* Al2SiTe (space group I-42d): r2SCAN r2SCAN electron-phonon coupling constant λ at a doping of 0.1 holes per atom 0.53, r2SCAN logarithmically averaged phonon energy ħω_log at a doping of 0.1 holes per atom 15.8 meV, r2SCAN superconducting transition temperature from anisotropic theory with 0.1 holes per atom 2.1 K, r2SCAN superconducting transition temperature at a doping of 0.1 holes per atom 2.2 K
* P$_2$Te$_2$O$_9$ (space group Cc): HSE06 theoretical direct gap E$_g$^dir 5.07 eV; vs experiment: band gap 4.3 eV
* Nb$_2$CH (space group P3m1), (10-13)-oriented surface: r2SCAN γ$_{surf}$ 2.3 J/m²
* Ta$_3$O$_2$ (space group Aem2): r2SCANh V/N 14 Å^3/atom
* Li2CoF4 (space group Imma): r2SCAN+U (remark: the magnetic order is undecided) net magnetic moment μ 0.0 μB per atom
* AlZnAsS (space group Pca2$_1$): r2SCANh theoretical energy band gap 3.1 eV
* Ag$_2$Pd$_{15}$La$_2$ (space group R-3m): PBEsol square-wire resistivity ρ (w = 8 nm, T = 300 K) 75.0 μΩ-cm
* Al$_2$CS (space group I-42d): HSE06, on the structure from r2SCAN ε$_∞$ (HSE06) 5.87
* GaMoO2 (space group P2/c): r2SCAN maximum local magnetic moment 0.43 μB, magnetic polarization J 0.00 T, absolute value of the spin polarization at E$_F$ 0.00 %
* AlSrGeF (space group P4/nmm): r2SCAN D$_{calc}$ 4.32 g/cm³, energy above the convex hull of competing phases -5 meV atom⁻¹, cohesive energy E$_c$ 4.44 eV per atom, density of states at the Fermi energy 0.06 per eV per atom
* ZrTi2O (space group Cmmm): r2SCAN electrical resistivity of a square nanowire 8 nm wide at 300 K (r2SCAN, with any SOC correction) 31.8 μΩ-cm, Drude momentum relaxation time of electrons at 300 K in r2SCAN, with any spin-orbit coupling correction included 13.2 fs, phonon-limited resistivity at 77 K from the Ziman formula (r2SCAN, including any spin-orbit correction) 2.59 μΩ-cm, ω$_p$ (r2SCAN + SOC correction, if any) 3.64 eV, relative increase in electron-phonon resistivity with temperature at 300 K in r²SCAN (spin-orbit correction included, if any) 0.403 % per K, r2SCAN electrical resistivity anisotropy ratio (max/min, including any SOC correction) 1.85
* Ta$_2$S$_3$ (space group P2$_1$/m): G0W0@r2SCAN G0W0 electron lifetime at 2 eV 5.2 fs, single-shot GW inelastic MFP of excited electrons at 2 eV 1.7 nm, single-shot GW inelastic MFP of excited electrons at 5 eV 0.6 nm, G0W0 hole lifetime at 2 eV 2.9 fs, inelastic scattering length of holes at 2 eV in the G0W0 approximation 0.83 nm
* NiYSi (space group P4/nmm): r2SCAN (remark: the magnetic order is undecided) net magnetic moment μ 0.0 μB per atom
* Al$_{13}$Ba$_7$ (space group P-3m1): r2SCAN D$_{calc}$ 3.99 g/cm³, energy above the convex hull of competing phases 30 meV atom⁻¹, cohesive energy E$_c$ 3.32 eV per atom, density of states at the Fermi energy 0.37 per eV per atom; vs experiment: density 3.87 g/cm³ (single crystal, measured density)
* Ti$_3$PbO$_7$ (space group P2$_1$/m): r2SCAN formation energy -3.0 eV per atom
* Ag$_5$Sc$_4$La (space group P4/mmm): r2SCAN V/N 21 Å^3/atom
* Ho$_4$SeS$_2$ (space group R-3m): Meep, on r2SCAN polarization extinction ratio (PER) of the wire grid at 365 nm 8.5 dB, transmission of the wire grid at 365 nm 64 %
* Zn$_3$K$_2$O$_4$ (space group C2/c), (110)-oriented surface: r2SCAN ionization potential 3.1 eV
* ZrV2O7 (space group Pa-3): r2SCAN+U with the gap of HSE06, with independent particles optical constant k of the film at 365 nm 0.00, Re(ñ) of the film at 365 nm 2.21
* ZrGe$_2$O$_6$ (space group P-31m): HSE06 theoretical direct gap E$_g$^dir 5.54 eV
* MoK$_2$O$_4$ (space group C2/m): the Bethe-Salpeter equation for an X-ray absorption spectrum (on r2SCAN's bands) (remark: at one of O's 3 sites) BSE-calculated cross-section σ at the first peak of the oxygen K-edge NEXAFS spectrum 2.97 Mb
* D019 InTi$_3$, (0001)-oriented surface: PBEsol vacuum work function 4.3 eV
* USr$_3$O$_6$ (space group P2$_1$/c): r2SCAN net magnetic moment μ 0.0 μB per atom
* Ti$_4$SiN$_3$ (space group P6$_3$/mmc), face: (0 0 1): r2SCAN (001) surface energy (lowest-energy termination) 2.42 J/m², Φ_(001) (most stable termination) 5.17 eV
* ordered Zr$_{0.25}$Ti$_{0.75}$C (space group Cmmm): r2SCAN formation energy -0.9 eV per atom
* CdAg$_2$Li (space group Pmmn): r2SCAN, from the Fermi surface mean free-carrier plasma frequency ω$_{pl}$ 7.28 eV
* C (space group Fd-3m): an optimally tuned hybrid (PBE-based) excess of the minimum direct energy gap over E$_g$ as predicted by the optimally tuned hybrid 1.71 eV, tuned SR EXX fraction 29.2 %, position variance ⟨r²⟩ − ⟨r⟩² of the tuning Wannier function 0.78 Å²
* Bi2TeSe5 (space group P21/m): r2SCAN+D4 shear modulus of elasticity 7 GPa, Young's modulus of elasticity 18 GPa
* ScPdSn (space group P-62c): r2SCAN net magnetic moment μ 0.0 μB per atom
* CuAl2AsSe2 (space group I-4m2), (001) surface: r2SCAN+rVV10 γ$_{surf}$ 0.5 J/m²
* Cs$_2$GeS$_3$ (space group C2/m): r2SCAN+rVV10 bulk modulus K 18 GPa
* BaGa (space group R-3m): r2SCAN+rVV10 formation energy -0.5 eV per atom